Calculated properties

According to LDA, Cd₂SnZnO₄ (space group No. 38) (pressurized to 4 GPa) has an average volume per atom of 13 Å3/atom.

According to BLYP+D3, KGe₃P₃ (space group No. 26) (biaxially strained by -1.2% in the (001) plane) has an average volume per atom of 26 Å3/atom.

According to PBEsol, LiLaGeP₂ (space group No. 47) has an average volume per atom of 19 Å3/atom.

According to PET-MAD-S 1.6 (machine-learned potential), CdHgSe₂ (space group No. 160) has an average volume per atom of 29 Å3/atom.

According to r2SCAN, PtGeSeTe (space group No. 123) has an average volume per atom of 21 Å3/atom.

At the PET-OMat-S (machine-learned potential) level, HfZrMo₂N₄ (space group No. 187) (biaxially strained by +1% in the (0001) plane) shows an average volume per atom of 11 Å3/atom.

According to r2SCAN, K₃NaO₂ (space group No. 224) (pressurized to 4 GPa) has an average volume per atom of 18 Å3/atom.

According to PET-OMAD-S (machine-learned potential), Al₂Au (space group No. 140) has an average volume per atom of 17 Å3/atom. When Al2Au (Fm-3m) is measured, the volume is 18.00 Å³/atom (diffraction).

At the LDA level, InGa₂PAs₂ (space group No. 156) (+1% [11-20] uniaxial strain) shows an average volume per atom of 23 Å3/atom.

At the PBE level, TaWMoN₃ (space group No. 156) (biaxially strained by +1% in the (0001) plane) shows an average volume per atom of 11 Å3/atom.

At the LAK level, Li₂IBr (space group No. 123) shows an average volume per atom of 25 Å3/atom.

At the rev-vdW-DF2 level, NbPC (space group No. 166) shows an average volume per atom of 13 Å3/atom.

At the SevenNet-l3i5 (machine-learned potential) level, WMoO₆ (space group No. 129) shows an average volume per atom of 15 Å3/atom.

At the rev-vdW-DF2 level, Sn₂Ga₂Te₅ (space group No. 164) shows an average volume per atom of 29 Å3/atom.

At the PET-MAD-S 1.6 (machine-learned potential) level, copper gallium telluride (space group No. 141) shows an average volume per atom of 23 Å3/atom.

At the PBEsol level, fcc rhodium shows an average volume per atom of 13 Å3/atom. Measurements on it find a volume of 13.75 Å³/atom (diffraction).

At the SCAN level, lanthanum vanadite (space group No. 221) (pressurized to 2 GPa) shows an average volume per atom of 12 Å3/atom. Experiment gives LaVO3 (Pm-3m) at ambient pressure a volume of 11.96 Å³/atom (diffraction).

At the PBEsol level, MoP (space group P63/mmc) shows an average volume per atom of 14 Å3/atom. Measurements on MoP (P-6m2) find a volume of 14.35 Å³/atom (diffraction).

According to LDA, zinc-blende gallium nitride (space group No. 216) has an average volume per atom of 11 Å3/atom. Experimentally, GaN (P63mc) has a volume of 11.52 Å³/atom (diffraction).

At the PET-OMAD-S+D3(BJ) (machine-learned potential) level, PbCdTe2 (space group P3m1) shows an average volume per atom of 38 Å3/atom.

According to PBEsol, BaPbLaPO6 (space group F-43m) (+2% biaxial strain in the (001) plane) has an average volume per atom of 14 Å3/atom.

At the r2SCAN level, InGa6AlN8 (space group Pm) (+1% biaxial strain in the (010) plane) shows an average volume per atom of 12 Å3/atom.

At the PBEsol level, cadmium germanium phosphide (space group No. 160) (biaxially strained by -3% in the (0001) plane) shows an average volume per atom of 22 Å3/atom. In the lab, unstrained CdGeP2 (I-42d) shows a volume of 22.15 Å³/atom (diffraction).

According to LDA, PtSSe (space group No. 12) (biaxially strained by -1.6% in the (001) plane) has an average volume per atom of 18 Å3/atom.

According to PBE, AgFeC₂O₆ (space group No. 148) (-2% [0001] uniaxial strain) (remark: not the ground state) has an average volume per atom of 11 Å3/atom.

At the PBEsol level, Si2GeSn (space group P-4m2) (-3% uniaxial strain along [001]) shows an average volume per atom of 24 Å3/atom.

At the PBE level, Zr₃Ge₃N₈ (space group No. 146) shows an average volume per atom of 14 Å3/atom.

According to MACE-MPA-0 (machine-learned potential), Ge₅S₂Se₃ (space group No. 12) has an average volume per atom of 22 Å3/atom.

At the r2SCAN level, cesium scandium molybdate (space group No. 164) (-0.5% [1-100] uniaxial strain) shows an average volume per atom of 20 Å3/atom.

According to WC, B2 TaRu (space group Pm-3m) has an average volume per atom of 16 Å3/atom. Measurements on it find a volume of 16.19 Å³/atom (diffraction).

According to PBE+U, HfZr2TiO8 (space group P-42m) has an average volume per atom of 11 Å3/atom.

At the GFN1-xTB (tight binding) level, Co3NiSi4 (space group R3) shows an average volume per atom of 12 Å3/atom.